Simulation summary

In substituting for Ga (site 1 of 3) in Ga6AlP7 [I-4m2] (8.33% In) was studied in HSE06 hybrid DFT, where its calculated largest energy gap near the Fermi level equals 2.205 eV and its calculated E$_{LUMO}$ − E$_{HOMO}$ equals 2.205 eV.

ordered In$_{0.75}$Al$_{0.25}$As [I$\bar{4}$2m] was studied in r2SCAN+D3(BJ)-ATM, where its calculated largest energy gap near the Fermi level equals 0.747 eV and its calculated E$_{LUMO}$ − E$_{HOMO}$ equals 0.747 eV.

Substitutional copper on the mercury site (CuHg) (site 2 of 3) in Hg$_3$Se$_2$Te$_4$Zn$_3$ [Pmm2] (1 out of 6) was studied in HSE06 hybrid DFT, where its calculated largest energy gap near the Fermi level equals 0.717 eV and its calculated E$_{LUMO}$ − E$_{HOMO}$ equals 0.000 eV.

Within r2SCAN meta-GGA, Si substituting for O in delafossite CuInO2 [R-3m] (1 in 26) is found to have a calculated largest energy gap near the Fermi level of 0.639 eV and a calculated E$_{LUMO}$ − E$_{HOMO}$ of 0.639 eV.

Within HSE06 hybrid DFT, F$_2$HLi [P6$_3$/mmc] is found to have a calculated largest energy gap near the Fermi level of 10.73 eV and a calculated E$_{LUMO}$ − E$_{HOMO}$ of 10.73 eV.

Within CAM-B3LYP, ordered Cd$_{0.25}$Zn$_{0.75}$Se [Cm] is found to have a calculated largest energy gap near the Fermi level of 4.497 eV and a calculated E$_{LUMO}$ − E$_{HOMO}$ of 4.497 eV. Experiment gives Cd0.25Zn0.75Se (alloy, F-43m) a band gap of 2.46 eV (film, 15 K, photoluminescence).

Within HSE06 hybrid DFT, Ga substituting for Cd in AgCdAlTe3 [Cm] (1 in 6) is found to have a calculated largest energy gap near the Fermi level of 0.670 eV and a calculated E$_{LUMO}$ − E$_{HOMO}$ of 0.000 eV.

A neutral O vacancy (site 4 of 6) in LiH3Se2O6 [Pc] (48-atom cell) was studied in DFT-LDA, where its calculated largest energy gap near the Fermi level equals 4.079 eV and its calculated E$_{LUMO}$ − E$_{HOMO}$ equals 4.079 eV. In experiments on undoped LiH3Se2O6 (Pc), the optical gap is 4.9 eV (single crystal, 298 K, approximate value, optical absorption edge).

A neutral C vacancy (site 4 of 5) in MgC5P2H16O9Cl2 [P-1] (70-atom cell) was studied in HSE06+D3(BJ), where its calculated largest energy gap near the Fermi level equals 6.295 eV and its calculated E$_{LUMO}$ − E$_{HOMO}$ equals 6.295 eV.

Within HSE06 hybrid DFT, ordered AlP$_{0.75}$As$_{0.25}$ [P3m1] is found to have a calculated largest energy gap near the Fermi level of 2.405 eV and a calculated E$_{LUMO}$ − E$_{HOMO}$ of 2.405 eV.

Within CAM-B3LYP, a neutral In-on-Ga antisite (next to 2 As and 2 Sb) in In5Ga2AsSb6 [P1] (28-atom cell) is found to have a calculated largest energy gap near the Fermi level of 2.326 eV and a calculated E$_{LUMO}$ − E$_{HOMO}$ of 2.326 eV.

Within r2SCAN+D3(BJ), substitutional lanthanum on the yttrium site (LaY) (site 1 of 4) in Al$_4$O$_{11}$Y$_4$ [Pm] (1 out of 8) is found to have a calculated largest energy gap near the Fermi level of 2.512 eV and a calculated E$_{LUMO}$ − E$_{HOMO}$ of 2.164 eV.